Computed values

1. Mn$_{2}$Ti$_{3}$ in I4/mmm, u: 5.4, double counting: fixed, bands: r2scan, kelvin: 600: r2SCAN+DMFT at 600 K with U = 5.4 eV and a fixed double counting share of the density of states projected onto magnetic ions at the poorer gap edge in dynamical mean-field theory (0 if there is no gap or a wide band sets it) 0.00 %
2. B$_{5}$C$_{2}$ in C2/c: r2SCAN volume per atom 6.8 Å³ per atom
3. ordered W$_{0.5}$Mo$_{0.5}$O$_{3}$ in Fm-3m: PBEsol volume per atom 13.7 Å³ per atom
4. Mo$_{2}$MgCuN$_{3}$ in P1: r2SCAN largest atom-resolved magnetic moment 1.20 Bohr magnetons, magnetic polarization J 0.00 T, magnitude of the spin polarization at the Fermi level 0.00 %
5. SnPtO in P-1: r2SCAN+rVV10 volume per atom 15.3 Å³ per atom
6. Mn2Rh3O7(OH) in Cm: r2SCAN stabilisation energy of non-collinear magnetic order with respect to the lowest-energy collinear order 21.2 meV per magnetic atom, noncollinear stabilization energy with the crystal structure held fixed 20.0 meV per magnetic atom, E(lowest coplanar or collinear) − E(noncoplanar) 0.0 meV per magnetic atom, energy gain of the lowest magnetic state found (collinear or noncollinear) over the trial's own order 21.2 meV per magnetic atom, relative spin angle θ for the closest neighbors that are not collinear 121 deg, m$_{net}$ per magnetic atom (spins free to rotate) 0.00 Bohr magnetons
7. NbTiAsSe in Pmc2$_{1}$: PBEsol volume per atom 17.2 Å³ per atom
8. Tc$_{2}$WO$_{7}$ in I-4m2: SCAN volume per atom 12.7 Å³ per atom
9. MgReN3 in Aem2: HSE06 computed direct band gap 1.88 eV
10. RuMoHf in P2$_{1}$/m: r2SCAN heat of formation -0.53 eV per atom
11. Pd$_{4}$Co$_{13}$B$_{2}$ in Cmmm: r2SCAN theoretical density 9.24 g/cm^3, E$_{hull}$ (compound itself excluded from the hull) 169 meV per atom, cohesive energy per atom 4.68 eV per atom, total DOS at the Fermi energy 0.61 per eV per atom
12. FeMoGe in F-43m: r2SCAN+rVV10 volume per atom 14.4 Å³ per atom
13. SnMn$_{4}$Te$_{2}$ in I4/mmm: r2SCAN+rVV10 bulk modulus B$_{0}$ 25 GPa
14. CrMn$_{3}$NaTe$_{5}$ in Ama2: HSE06 computed direct band gap 0.47 eV
15. Sc$_{2}$Ni$_{2}$O$_{5}$ in P2$_{1}$/c: r2SCAN+U volume per atom 10.2 Å³ per atom
16. chalcopyrite silver aluminum selenide in I-42d: r2SCAN+rVV10 heat of formation -0.71 eV per atom
17. Ag$_{2}$W$_{5}$Mg$_{3}$ in P4/mmm: r2SCAN volume per atom 17.0 Å³ per atom
18. NiPd3Cu2 in P-3m1: PBEsol volume per atom 13.0 Å³ per atom
19. Si$_{2}$Sb$_{2}$Te in P2$_{1}$/m: r2SCAN+rVV10 theoretical density 4.81 g/cm^3, E$_{hull}$ (compound itself excluded from the hull) 66 meV per atom, cohesive energy per atom 3.53 eV per atom
20. Zr$_{2}$Sr$_{2}$N$_{2}$S$_{3}$ in C2/m: r2SCAN bulk modulus B$_{0}$ 79 GPa
21. Cd6GaCr16GeAsS31 in Cm: r2SCAN theoretical density 4.16 g/cm^3, E$_{hull}$ (compound itself excluded from the hull) 24 meV per atom, cohesive energy per atom 3.87 eV per atom
22. Fe3MoO6 in Cm: r2SCAN+U largest atom-resolved magnetic moment 3.92 Bohr magnetons, magnetic polarization J 0.20 T, energetic preference for ferromagnetism over the lowest-lying alternative ordering -250 meV per magnetic atom
23. CoP2 in Pbca: r2SCAN computed energy band gap 0.77 eV; vs experiment: CoP2 (P21/c): band gap = 0.34 eV (powder, temperature dependence of resistivity)
24. Al$_{2}$MgSiN$_{4}$ in Pc: evGW0 from r2SCAN smallest direct gap from eigenvalue self-consistent GW0 6.46 eV
25. MgMo2O4 in Fd-3m: r2SCAN+U theoretical density 5.49 g/cm^3
26. PNO$_{5}$ in P2$_{1}$: r2SCAN+rVV10 total magnetic moment per atom 0.00 μB per atom
27. Bi$_{2}$BaO$_{6}$ (2-1-12) in P-31m: r2SCAN E$_{surf}$ 0.84 J/m^2
28. BaCu2O3 in I41/amd, transition: Néel: HSE06 fit to orders Weiss temperature θ from exchange constants fitted to HSE06 spin-configuration energies -65 K
29. RuSi$_{2}$O$_{6}$ in C2: r2SCAN largest atom-resolved magnetic moment 1.98 Bohr magnetons, magnetic polarization J 0.00 T, energetic preference for ferromagnetism over the lowest-lying alternative ordering -4 meV per magnetic atom
30. Y$_{2}$Sr$_{2}$Se$_{5}$ in Pnma: r2SCAN+rVV10 total magnetic moment per atom 0.00 μB per atom
31. Fe$_{2}$OAs$_{4}$F$_{24}$ in Pmc2$_{1}$: r2SCAN+U+rVV10 heat of formation -2.24 eV per atom
32. CdK$_{4}$Rb$_{2}$P$_{2}$Te in R-3m: r2SCAN total magnetic moment per atom 0.00 μB per atom